First-principles data

monoclinic Ge₂NbSi₂Ti₃ in Pm, #6
functional: SevenNet-0 (machine-learned potential)
formation enthalpy: -0.68 eV per atom

tetragonal germanium disulfide (GeS₂) in I4̄2d, #122, +3% biaxial strain in the (001) plane, other dimensions held
functional: DFT (PBEsol)
calculated band gap E_g: 2.48 eV
experimental value: unstrained GeS2 (phase not stated): band gap 3.4 eV

tetragonal BCu₂InSe₄ in I4̄, #82
functional: SevenNet-l3i5+D3(BJ) (machine-learned potential)
B_0: 70 GPa

rhombohedral BaHfLa₂O₆ in R3, #146
functional: MACE-MPA-0 (machine-learned potential)
remark: without LO-TO splitting
top zone-centre optical mode: 565 1/cm

hexagonal B₄TiY in P6/mmm, #191
functional: PET-OMat-S (machine-learned potential)
volume: 10.2 Å^3/atom

orthorhombic N₃TaZr₂ in Immm, #71
functional: MACE-MPA-0 (machine-learned potential)
isotropic shear modulus μ (Hill approximation): 86.67 GPa
VRH Young's modulus: 236.2 GPa
Poisson's ratio from the Hill-averaged bulk and shear moduli: 0.362
longitudinal wave velocity of the polycrystalline aggregate: 6.484 km/s
transverse elastic wave velocity in the polycrystal: 3.011 km/s
Θ_D (elastic): 444.3 K

hexagonal Be₂Ta in P6/mmm, #191
functional: HISS
calculated band gap E_g: 0.00 eV

HfZrCo2Zn in Imm2
functional: DFT (PBEsol)
volume: 15.1 Å^3/atom

CoPt2Ni in P4/mmm
functional: DFT (r2SCAN)
formation enthalpy: -0.15 eV per atom

rhombohedral ordered In₀.₅Ga₀.₅S in R3m, #160
functional: TASK
remark: doubtful
CBM effective mass: 0.27 mₑ

monoclinic NbO₇Sn₂Ta in Cm, #8, +3% uniaxial strain along [001]
functional: PET-MAD-S 1.6 (machine-learned potential)
volume: 14.3 Å^3/atom

trigonal S₆SnTiZr in P3m1, #156, -1% uniaxial strain along [11-20]
functional: r2SCAN+D3(BJ)
a: 3.585 Å
cell length c: 17.50 Å
density: 3.860 g/cc
mean distance to the closest neighbouring atom: 2.512 Å
shortest bond length from Zr to its first coordination sphere: 2.540 Å
longest Zr bond length in the first coordination shell: 2.548 Å

Ag2LiAsTe2Se2 in C2
functional: PET-OMAD-S (machine-learned potential)
isotropic shear modulus μ (Hill approximation): 7.48 GPa
VRH Young's modulus: 20.98 GPa
highest Gamma-point phonon wavenumber of the calculated cell: 419.8 1/cm
formation energy referenced to the I4̄ phases of Ag₂LiAsSe₄ and Ag₂LiAsTe₄: 4.653 meV per atom
Poisson's ratio from the Hill-averaged bulk and shear moduli: 0.403
longitudinal wave velocity of the polycrystalline aggregate: 2.894 km/s

BaSr3S4 in P4/mmm
functional: rSCAN
volume: 29.0 Å^3/atom

Pt3Cu in P63/mmc
functional: r2SCAN+rVV10
formation enthalpy: -0.08 eV per atom

orthorhombic Ag₂CdGeS₂Se₂ in Fmm2, #42, on the lattice of Ag2CdSnS2Se2
functional: hybrid DFT (HSE06)
calculated E_g^dir: 1.036 eV

rhombohedral CaLa₂O₆V in R3̄, #148
functional: PBEsol+DMFT
largest lasting magnetic moment of any d shell in the paramagnetic regime: 0.973 μ_B
max. d-shell μ_inst: 1.516 μ_B

trigonal As₂B₂GaN in P3m1, #156
functional: DFT (LDA)
remark: doubtful: the gap is so narrow that the bands may be crossed or inverted
calculated E_g^dir: 0.029 eV

delafossite CoO₂Pd in R3̄m, #166, +1% uniaxial strain along [0001]
functional: DFT (PBEsol)
lowest zone-center optical phonon frequency (negative if imaginary): 159.4 1/cm
ρ_ph(300 K) in the ab plane: 3.034 μΩ-cm
phonon contribution to the c-axis resistivity at 300 K: 311.7 μΩ-cm
electron-phonon coupling parameter: 0.052
mean free path of electrons at 300 K: 47.42 nm
experimental value: unstrained CoO2Pd (R-3m): resistivity 1070 μΩ cm (single crystal, along c, 300 K); unstrained CoO2Pd (delafossite, R-3m): resistivity 2.6 μΩ cm (in the basal plane, 300 K, transport)

monoclinic LaNi₂Y in Pm, #6
functional: MACE-MPA-0 (machine-learned potential)
volume: 21.5 Å^3/atom

alpha-tellurium dioxide, -1% biaxial strain in the (110) plane
functional: DFT (r2SCAN)
low-frequency dielectric constant: 21.8
experimental value: unstrained TeO2 (paratellurite, P41212): static permittivity 23.44 (single crystal, 300 K)

monoclinic GeSbTe₃ in P2₁/m, #11, at 2 GPa
functional: rVV10
remark: without LO-TO splitting
top zone-centre optical mode: 173 1/cm

YAsO3 in R3m
functional: MACE-MPA-0 (machine-learned potential)
lowest zone-center optical phonon frequency (negative if imaginary): 127.5 1/cm

monoclinic CdSSeTe₂Zn₃ in Cm, #8
functional: r2SCAN0+SOC
calculated band gap E_g: 2.48 eV

orthorhombic Ir₃Mo₂PtW₂ in Cmm2, #35
functional: DFT (PBEsol)
a: 5.486 Å
length of lattice vector b: 8.872 Å
cell length c: 4.828 Å
density: 18.82 g/cc
mean distance to the closest neighbouring atom: 2.705 Å

monoclinic AsGaNa in C2/m, #12, -2% biaxial strain in the (001) plane
functional: DFT (r2SCAN)
volume: 22.7 Å^3/atom

CaPdNiP2 in I-4m2
functional: DFT (r2SCAN)
formation enthalpy: -0.88 eV per atom

rhombohedral ordered Hg₀.₄Mg₀.₆S in R3m, #160
functional: DFT (r2SCAN)
remark: without LO-TO splitting
top zone-centre optical mode: 390 1/cm

trigonal CGaHfMo in P3̄m1, #164
functional: MS1
remark: doubtful: it includes the strain energy of another functional's geometry
formation enthalpy: -0.44 eV per atom

GaAl4As4Sb in Imm2
functional: PET-OMAD-S (machine-learned potential)
volume: 24.0 Å^3/atom

ilmenite-type MnNiO₃ in R3̄, #148, -3% biaxial strain in the (0001) plane
functional: vdW-DF-cx
calculated band gap E_g: 0.74 eV
experimental value: MnNiO3 (rhombohedral, R-3): band gap 2.2 eV (nanostructure, UV-visible absorption)

monoclinic Ta₄W₅ in C2/m, #12
functional: DFT (r2SCAN)
lowest zone-center optical phonon frequency (negative if imaginary): 83.79 1/cm